DFT results

## ordered CaAs$_{0.25}$P$_{2.75}$ [P1, triclinic]
HSE06 results
calculated bandgap: 1.77 eV

## SiO$_2$ [Ibam, orthorhombic]
PET-OMat-S (machine-learned potential) results
cell volume per atom: 13.8 Å3/atom
measured: SiO2 (P3121): volume 12.62 Å³/atom (diffraction)

## Ba$_3$Ti$_2$S$_6$ [I4/mmm, tetragonal]
PBEsol results
mean density of states in a window of roughly ±0.4 eV centred on E$_F$: 0.622 states/eV per atom
spin polarisation in the vicinity of the Fermi level: 8.16 %
largest on-site spin moment: 0.095 μB

## MgBeGe$_2$As$_2$P$_2$ [C2, monoclinic]
PET-OMAD-S (machine-learned potential) results
E$_f$: -0.20 eV atom⁻¹

## ZrTe2Se [P21/m]
r²SCAN+D3(BJ) results
density: 6.429 g/cm3
nearest-neighbor distance averaged over all atoms: 2.738 Å
a-axis length: 5.661 Å
unit cell dimension b: 3.897 Å
c-axis lattice parameter: 10.11 Å
interaxial angle β in the conventional cell: 99.88 °

## HfZrRuZn [I4/mmm, tetragonal]
r2SCAN results
lowest optical phonon frequency at Γ (imaginary shown as negative): 94.14 1/cm

## CaPdAg$_4$ [F$\bar{4}$3m, cubic], -1% biaxial strain in the (111) plane
SevenNet-l3i5 (machine-learned potential) results
cell volume per atom: 19.6 Å3/atom

## PbGe$_3$ [R$\bar{3}$m, rhombohedral]
MACE-MPA-0 (machine-learned potential) results
C$_{44}$: 11.46 GPa
Voigt-Reuss-Hill Poisson ratio ν$_{VRH}$: 0.339
v$_L$ (polycrystal): 3.317 km/s
polycrystalline shear wave velocity: 1.637 km/s
Debye temperature from elastic constants: 180.8 K

## Cu3Au-type Pt$_3$Mg
HSE06 results
mean density of states in a window of roughly ±0.2 eV centred on E$_F$: 0.684 states/eV per atom
average Fermi velocity: 5.395 10⁵ m/s

## YAuSe$_2$ [R$\bar{3}$m, rhombohedral]
PET-OMat-S (machine-learned potential) results
bulk elastic modulus: 45 GPa

## ordered Hf$_{0.5}$Ti$_{0.5}$Au [P4mm, tetragonal], at 2.5 GPa
r²SCAN+SOC results
cell volume per atom: 17.7 Å3/atom

## Ti2VPd3Ge3 [Amm2]
HSE06 results
remark: not the ground state; doubtful
calculated bandgap: 0.00 eV

## Mo$_4$CuGa [I422, tetragonal], on the lattice of Ta4CuGa
PBEsol results
calculated bandgap: 0.00 eV

## Zn$_2$Hg$_2$SeTe$_3$ [P3m1, trigonal]
PBEsol results
remark: without LO-TO splitting
ω$_{max}$(Γ): 187 1/cm

## VAu [P4/mmm, tetragonal], on the lattice of VPt
PBEsol results
ab-plane ρ × λ: 4.674 10⁻¹⁶ Ω m²
ρ$_0$ × λ (∥ c): 9.128 10⁻¹⁶ Ω m²

## ordered MgS$_{0.8}$Te$_{0.2}$ [I$\bar{4}$, tetragonal]
SevenNet-l3i5 (machine-learned potential) results
G$_H$: 18.07 GPa
Hill-averaged Young's modulus: 48.34 GPa
C$_{11}$: 69.39 GPa
C$_{12}$: 37.24 GPa
C$_{13}$: 42.09 GPa
C$_{33}$: 64.86 GPa